First-principles data

When HfTiSn₂C₄ in P3m1 ((112̄0) plane strained biaxially by -3%, remaining dimensions unchanged) is calculated with GW (G0W0@r²SCAN), the calculated smallest direct gap is 1.816 eV. When Cu2CdHfSe2Te2 in Fmm2 (-0.5% biaxial strain in the (001) plane) is calculated with DFT-PBEsol, the lowest optical phonon at the zone centre (negative if imaginary) is 34.38 cm⁻¹. When RhAl₅ in I4/mcm is calculated with DFT-PBEsol, the resistivity from phonons at 300 K (in the basal plane) is 35.73 μΩ cm, the resistivity from phonons at 300 K (along c) is 34.32 μΩ cm, the electron-phonon coupling constant λ is 0.360 and the electrons' mean free path at 300 K is 6.631 nm. We ran r²SCAN-L on rocksalt scandium monoselenide ((110) plane strained biaxially by +1.5%, remaining dimensions unchanged) and found that its density of states within about 0.2 eV of the Fermi level is 0.677 states/eV per atom, its mean Fermi velocity is 5.958 10⁵ m/s, its energy relative to the unstrained cell is 5.207 meV/atom and its mean in-plane stress, positive in tension is 2.836 GPa. When Tl₂ZrF₆ in P3̄m1 (under 5 GPa) is calculated with DFT (r2SCAN) (remark: without LO-TO splitting), the highest zone-center phonon is 589 cm-1. We ran DFT (r2SCAN) on Mg₂SiO₄ (magnesium orthosilicate) in Cmc2₁ (biaxial ε∥ = -1.2%, (001) plane) and found that its volume is 9 Å³/atom. As measured, unstrained Mg2SiO4 (Pnma) has a volume of 10.37 Å³/atom (295 K, diffraction). When LaIrPt in Imma is calculated with DFT-PBEsol, the lowest optical phonon at the zone centre (negative if imaginary) is 58.81 cm⁻¹, the electron-phonon coupling constant λ is 0.470 and the electrons' mean free path at 300 K is 3.812 nm. When Nb₅Ru in P4/mmm is calculated with WC, the density of states within about 0.2 eV of the Fermi level is 0.810 states/eV per atom.